r²SCAN run on CaNaP (110) surface (F-43m), film thickness 4.7 Å finished: theoretical band gap = 1.52 eV
HSE06 run on CuSc2S (001) surface (Cmcm), film thickness 11.2 Å finished: theoretical band gap = 0.00 eV
BEEF-vdW run on AlB2-type YB2, O replacing B, site fraction 1/16 finished: substitution energy = -1.95 eV
HSE06 run on GeI2 (P63mc), Ga replacing Ge, site fraction 1/8 (remark: doubtful: the moment doesn't fit the electron count, so bands are partly filled on this k-mesh) finished: theoretical widest gap near the Fermi level = 1.292 eV, theoretical gap between filled and empty levels = 0.000 eV, net spin moment of the cell = 0.501 μB, largest spin moment on one atom = 0.167 μB [expt.: undoped GeI2 (P-3m1): band gap = 2.59 eV (optical measurement)]
HSE06 run on InCdBr3 (Pnma), (010) surface, 8.1 Å film finished: ionization potential = 6.43 eV
HSE06+D3(BJ) run on InSbTe3 (Pnma), 2D form, 3-layer stack finished: ionization potential = 5.24 eV
PBEsol run on Ag2PbBr4 (C2/m), (110) surface, 4.2 Å film finished: surface energy = 0.22 J/m2
r²SCAN run on ZnCuRhLa (R3m) finished: density of states within about 0.2 eV of the Fermi level = 0.477 states/eV per atom, mean Fermi velocity = 4.395 10⁵ m/s